[GGA-PBEsol] Ir4La8Ba in No. 12: average volume per atom = 34.1 A^3/atom
[r²SCAN] Al2MgO4 in No. 160: average volume per atom = 9.4 A^3/atom; vs experimental value: Al2MgO4 (Fd-3m): volume = 9.87 Å³/atom (diffraction)
[rev-vdW-DF2] PdPtS4 in No. 12: average volume per atom = 19.8 A^3/atom
[HSE] ordered Mo0.5W0.5Co2Ni in No. 65: average volume per atom = 11.2 A^3/atom
[GGA-PBEsol] InRu4Sc3 in No. 12: average volume per atom = 16.0 A^3/atom
[r²SCAN] Ti5Sb in No. 65: average volume per atom = 17.7 A^3/atom
[GGA-PBEsol] IrMn3Hf4 in No. 47: average volume per atom = 15.7 A^3/atom
[AM05+U] Ti4Pb2O9F2 in No. 12: average volume per atom = 12.8 A^3/atom
[DFT-LDA] Ni3S2 in No. 155: average volume per atom = 12.5 A^3/atom; vs experimental value: volume = 13.50 Å³/atom (diffraction)
[GGA-PBEsol] SnGa6 in No. 125: average volume per atom = 19.4 A^3/atom
[EAM (force field)] MgPd2Cu in Fm-3m: average volume per atom = 15.9 A^3/atom
[MACE-MPA-0 (machine-learned potential)] GaCu8Si2 in No. 71: average volume per atom = 12.8 A^3/atom
[rVV10] PdNiSb4 in P21/c: average volume per atom = 23.1 A^3/atom
[HSE] Pt6Pd2Rh in No. 71: average volume per atom = 14.9 A^3/atom
[EAM (force field)] Fe5Pt4Pd in P4/mmm: average volume per atom = 12.9 A^3/atom
[PET-OMAD-S (machine-learned potential)] Ti4CP2N in No. 164: average volume per atom = 12.0 A^3/atom